DFT results

Compound & Symmetry & Case & experiment & Method & Remark & Highest-frequency Γ mode without LO–TO splitting [cm-1] \\
\hline
GeSiO4 & Cmmm & - & - & DFT (PBEsol) & without LO-TO splitting & 875 \\
B4 magnesium sulfide & - & - & MgS (Fm-3m): highest zone-centre phonon = 240 cm⁻¹ (infrared spectroscopy) & DFT (PBE) & without LO-TO splitting & 328 \\
alpha-titanium & - & +1% biaxial strain in the (0001) plane & - & PET-MAD-S 1.6 (machine-learned potential) & without LO-TO splitting & 194 \\
PbCd2SSe2 & P-3m1 & - & - & PET-OMAD-S (machine-learned potential) & without LO-TO splitting & 206 \\
rutile TiO2 & P42/mnm & -1.5% biaxial strain in the (001) plane & unstrained TiO2 (rutile, P42/mnm): highest zone-centre phonon = 826 cm⁻¹ (single crystal, B2g mode) & PET-OMat-S (machine-learned potential) & without LO-TO splitting & 795 \\
Na3AsSe4 & P-421c & - & - & PET-OMat-S (machine-learned potential) & without LO-TO splitting & 290 \\
HfSSe & P3m1 & +4.5% shear strain between [0001] and [1-100] & - & rev-vdW-DF2 & without LO-TO splitting & 299 \\
ordered Ge0.2Si0.8C & No. 160 & - & - & GFN1-xTB (tight binding) & without LO-TO splitting & 768 \\
ordered Sc0.5In0.5N & No. 156 & - & - & MACE-MPA-0 (machine-learned potential) & without LO-TO splitting & 589 \\
Ba4Zr3SnO12 & No. 123 & +1% biaxial strain in the (001) plane & - & DFT (r2SCAN) & without LO-TO splitting & 736 \\
ordered In0.5Ga0.5P0.5As0.5 & No. 156 & - & - & DFT (PBEsol) & without LO-TO splitting & 338 \\
ordered Sn1.5Ge0.5SiN4 & No. 44 & - & - & PET-OMAD-S (machine-learned potential) & without LO-TO splitting & 849 \\